Calculated properties

monoclinic Zr₃Nb₃C₄ (space group C2, #5) / DFT (PBEsol) / softest optical mode frequency at q = 0 (negative if unstable) 145.3 1/cm / electron-phonon coupling parameter 0.565 / electron mean free path at 300 K 2.602 nm
1T-hafnium diselenide (space group P3̄m1, #164), uniaxially strained by -0.5% along [112̄0] / rev-vdW-DF2 / strain energy per atom 0.232 meV/atom / uniaxial stress σ (positive in tension) -0.565 GPa
tetragonal Ta₂Co (space group I4/mcm, #140), under biaxial strain of -2% in the (001) plane / r2SCAN meta-GGA / volume 14.9 Å³/atom [experiment: unstrained Ta2Co (I4/mcm): volume = 15.49 Å³/atom (diffraction)]
KNa2H3 (space group Immm) / r²SCAN+D4 / calculated energy gap 3.52 eV
rhombohedral SnZrCl₆ (space group R3̄, #148), uniaxially strained by -0.8% along [0001] / PET-MAD-S 1.6 (machine-learned potential) / softest optical mode frequency at q = 0 (negative if unstable) 43.89 1/cm
orthorhombic ZrRhPtPd (space group Pmmm, #47) / optB88-vdW / DOS near E_F (about ±0.2 eV) 0.806 states/eV per atom / average electron speed at the Fermi level 3.228 10⁵ m/s
hexagonal KLiSe (space group P6̄m2, #187) / G0W0+BSE / refractive index n at 589 nm with electron-hole interaction 2.048
orthorhombic In₂Ga₃AlAs₆ (space group Pmm2, #25) / HSE06 hybrid DFT / calculated E_g (direct) 1.031 eV
FeIrNi (space group I4mm) / DFT (PBEsol) (remark: without LO-TO splitting) / top zone-centre optical mode 285 1/cm
L12-ordered CoPt₃ / r2SCAN meta-GGA / magnetic moment 0.75 μ_B/atom [experiment: saturation moment per atom = 0.7 μB]
rhombohedral Pd₃Co₂CuIn₆ (space group R3̄, #148) / DFT (PBEsol) / volume 18.6 Å³/atom
hexagonal MnAu₅ (space group P6̄2m, #189), 6 GPa / DFT (PBEsol) (remark: without LO-TO splitting) / top zone-centre optical mode 188 1/cm
orthorhombic Ti₂NbAl₅ (space group Pmmm, #47) / DFT (PBEsol) (remark: without LO-TO splitting) / top zone-centre optical mode 361 1/cm
tetragonal GaAl₂P₂Sb (space group I4̄m2, #119), (001) biaxial strain, ε_∥ = +3%, ε_⊥ = 0 / MS2 / strain energy per atom 20.72 meV/atom / average in-plane stress (σ_xx + σ_yy)/2 (tensile > 0) 4.489 GPa
MgPt2Al (space group P4/mmm) / DFT-LDA / volume 14.5 Å³/atom
K2NiF4-type Ca2SiO4 (space group I4/mmm), +2.4% uniaxial strain along [110], other dimensions held / r2SCAN meta-GGA / static ε_r 16.8